{"formula": "RbWOBr4", "sg": "C2, no. 5", "xc": "r²SCAN+rVV10", "net magnetic moment [μB/atom]": 0.00}
{"formula": "yellow-phase CsSnI3", "sg": "Pnma", "case": "(110) surface", "xc": "r²SCAN+rVV10", "surface energy [J/m2]": 0.23}
{"formula": "Ca3SnSe4", "sg": "R-3m, no. 166", "xc": "r²SCAN+rVV10", "density [g/cm³]": 4.38, "energy above competing phases [meV/atom]": 36, "cohesive energy [eV/atom]": 4.45}
{"formula": "FeZn15Sn16Sb16As16", "sg": "P1", "xc": "r²SCAN+rVV10", "net magnetic moment [μB/atom]": 0.00}
{"formula": "Sc2BiTe", "sg": "P63/mmc, no. 194", "xc": "r²SCAN+rVV10", "density [g/cm³]": 6.79, "energy above competing phases [meV/atom]": 12, "cohesive energy [eV/atom]": 4.49, "states at Fermi level [per eV per atom]": 0.61}
{"formula": "InSiSe3", "sg": "P-31m, no. 162", "xc": "hybrid DFT (HSE06)", "theoretical least direct gap [eV]": 1.99}
{"formula": "La3TiBi5", "sg": "P63/mcm, no. 193", "xc": "r²SCAN+rVV10", "volume [Å³/atom]": 29.5, "expt.": "volume = 29.26 Å³/atom (293 K, diffraction)"}
{"formula": "TiGeO4", "sg": "Cmmm, no. 65", "xc": "DFT (r2SCAN)", "density [g/cm³]": 5.15, "energy above competing phases [meV/atom]": 14, "cohesive energy [eV/atom]": 5.85}
{"formula": "TaRh7", "sg": "P4/mmm, no. 123", "xc": "DFT (r2SCAN)", "formation energy [eV/atom]": -0.29}
{"formula": "Ta3Ni4", "sg": "I4/mmm, no. 139", "xc": "DFT (r2SCAN)", "bulk modulus [GPa]": 231}
{"formula": "AgSb2Te4", "sg": "R-3m, no. 166", "xc": "r²SCAN+rVV10", "exfoliation energy [meV/Å²]": 22.5, "depth of a free layer's highest filled level below the vacuum's [eV]": 4.903, "net moment of a free layer [μB per nm²]": 0, "theoretical excess of a free layer's band gap over the crystal's [eV]": 0.00, "step in the vacuum level across a free layer [eV]": 0.00}
{"formula": "Sc3As2Se", "sg": "Immm, no. 71", "xc": "DFT (r2SCAN)", "volume [Å³/atom]": 20.5}
{"formula": "BaTe3", "sg": "P-421m, no. 113", "case": "(1 0 1) surface plane", "xc": "DFT (r2SCAN)", "semilocal ionisation energy [eV]": 4.92, "semilocal electron affinity [eV]": 3.79}
{"formula": "MnTiSe4", "sg": "P2/m, no. 10", "xc": "r²SCAN+rVV10", "formation energy [eV/atom]": -0.97}
{"formula": "Na2HfSe3", "sg": "C2/m", "xc": "the study of doping limits (r²SCAN+rVV10, against HSE06's band edges)", "n-type doping limit below the conduction-band bottom [eV]": -0.22, "p-type doping limit above the valence-band top [eV]": -0.01, "higher doping limit [eV]": -0.01}
{"formula": "CaCu4Al8", "sg": "I4/mmm, no. 139", "xc": "r²SCAN+rVV10", "density [g/cm³]": 4.34, "energy above competing phases [meV/atom]": -7, "cohesive energy [eV/atom]": 4.03, "states at Fermi level [per eV per atom]": 0.20}